Simulation summary

Calculations on BaAl2P2 (P6_3/mmc) with DFT-PBE (remark: doubtful) yield a density of states within about 0.2 eV of the Fermi energy of 0.069 states/eV per atom.

With PBE+D3(BJ), we obtain for a two-dimensional structure of Bi2SSeTe (R3m) (1-layer) (remark: doubtful) an electron affinity χ of 4.60 eV.

Calculations on ScInN2 (P4/mmm) with DFT (LDA) yield a theoretical largest energy gap near the Fermi level of 0.505 eV and a theoretical energy of the lowest unoccupied state relative to the highest occupied state of 0.505 eV.

Calculations on a (0001) slab of geikielite (MgTiO3) (9.2 Å thick) with DFT-PBEsol yield an average distance from each atom to its closest neighbor of 1.888 Å, a slab thickness d between the centres of the outermost atoms of 7.277 Å and a min. internuclear distance of 1.836 Å.

With DFT-PBEsol, we obtain for Ge3C (R3m) an E_form of 0.54 eV atom⁻¹.

As measured, TaS2 (Fmm2) has a volume of 35.06 Å³/atom (diffraction). Calculations on TaS2 (R-3m) with rev-vdW-DF2 yield a mean atomic volume of 19.4 Å3/atom.

Calculations on a two-dimensional structure of HfZr2Se6 (R-3) (layer count 2) with PBE0@PBE yield a VBM depth below vacuum of 6.24 eV.

Calculations on SnSO (Pna2_1) with DFT-PBE yield an avg. distance from S to its 3 NNs of 2.557 Å.

Measurements on KCl (Fm-3m) find an ionisation energy of 8.6 eV (slow-electron absorption). With PBE0@PBE, we obtain for the B1 KCl(001) surface (12.4 Å thick) a VBM depth below vacuum of 7.66 eV.

Measurements on SnO2 (Pbcn) find a band gap of 3.79 eV (film, (100) face, optical transmittance). Calculations on the alpha-PbO2-type SnO2(100) surface (4.7 Å thick) with DFT-PBE yield a theoretical minimum direct band gap of 1.429 eV.

Calculations on the W2Mo(010) surface (Fmmm) (6.7 Å thick) with DFT (LDA) yield a density of states within about 0.2 eV of the Fermi energy of 0.883 states/eV per atom.

Calculations on the (11-20) surface of MgZnSe2 (R3m) (8.2 Å film) with DFT-PBEsol yield a surface energy per unit area of 0.43 J/m².

Calculations on the Pb2SnSe2Te(100) surface (Imm2) (8.7 Å thick) with hybrid DFT (HSE06) yield a VBM depth below vacuum of 4.75 eV.

Calculations on the (111) surface of L12 AlFe3 (Pm-3m) (8.3 Å film) with DFT-PBE yield a density of states within about 0.2 eV of the Fermi energy of 0.974 states/eV per atom, an electron spin polarization in an energy window around EF of -21.64 % and a largest single-site spin moment (m_max) of 2.331 Bohr magnetons.

With HSE06@PBE, we obtain for a two-dimensional structure of SnPtS4 (C2/m) (layer count 2) a theoretical minimum direct band gap of 2.001 eV.

Calculations on a neutral Cl-on-Br antisite in Li4Cl3Br (R-3m) (32-atom cell, from the pure elements) with PBE+D3 (remark: doubtful: it includes the strain energy of another functional's geometry) yield an energy of formation of -0.40 eV.

With DFT (LDA), we obtain for the Ga3As2Sb(010) surface (Imm2) (12.6 Å thick) an electron affinity χ of 4.23 eV.

Calculations on the Pb4S3Se(11-20) surface (R-3m) (10.5 Å thick) with DFT-PBE yield a VBM depth below vacuum of 4.31 eV.

In experiments on GaS (P63/mmc), the ionisation energy is 6.5 eV. Calculations on a two-dimensional structure of β-GaS (P6_3/mmc) (layer count 3) with PBE+D3(BJ) yield a VBM depth below vacuum of 5.78 eV.

Calculations on a sheet of CuNi3I8 (C2/m) (1 layer) with PBE+D3(BJ) yield a theoretical Eg of 0.00 eV.

Calculations on L10 TiGa with DFT-PBEsol yield a density of states within about 0.4 eV of the Fermi energy of 0.711 states/eV per atom.

With SevenNet-0+D3(BJ) (machine-learned potential), we obtain for ZnSnO3 (C2/m) a mean atomic volume of 12.9 Å3/atom.

With PW91, we obtain for the (001) surface of ZrTiO4 (P2/c) (12.7 Å film) an electron affinity χ of 3.86 eV.

With DFT-PBEsol, we obtain for GaBP2 (P3m1) (remark: without LO-TO splitting) a highest optical phonon frequency at Γ of 707 cm^-1.

Measurements on GeSe2O6 (P21/c) find a band gap of 5.27 eV (powder, optical diffuse reflectance). With HSE06@PBE, we obtain for GeSe2O6 (P2_1/c) a theoretical minimum direct band gap of 5.746 eV.

With DFT (r2SCAN), we obtain for a neutral Ga vacancy in InGaAl2N4 (Pmm2) (32-atom cell, from the pure elements) an energy of formation of 7.26 eV.

With DFT (LDA), we obtain for the TiSnSe(11-20) surface (P3m1) (8.4 Å thick) (remark: doubtful: it includes the strain energy of another functional's geometry) a surface energy per unit area of 1.12 J/m².

With DFT (LDA), we obtain for the In3AsSb2(11-20) surface (P3m1) (4.5 Å thick) a VBM depth below vacuum of 5.02 eV.

With PET-MAD-S 1.6 (machine-learned potential), we obtain for Hf5C2N3 (I4/mmm) (remark: without LO-TO splitting) a highest optical phonon frequency at Γ of 557 cm^-1.

With SevenNet-0 (machine-learned potential), we obtain for Mg2Ge2AsP3 (C2) an isotropic shear modulus μ (Hill approximation) of 19.20 GPa, a Hill-averaged Young's modulus of 51.95 GPa, an ω_max(Γ) of the simulation cell of 339.1 cm^-1, an enthalpy of mixing ΔH_mix from the I-42d end members MgGeP2 and MgGeAs2 of -5.691 meV per atom, a νH of 0.353 and a polycrystalline P-wave velocity of 5.117 km s⁻¹.

Calculations on the GdCl3(0001) surface (P6_3/m) (4.0 Å thick) with DFT (r2SCAN) yield a total magnetic moment per atom of 1.75 μB per atom.

With rev-vdW-DF2, we obtain for GeBi2Se2Te2 (R3m) a mean atomic volume of 29.9 Å3/atom.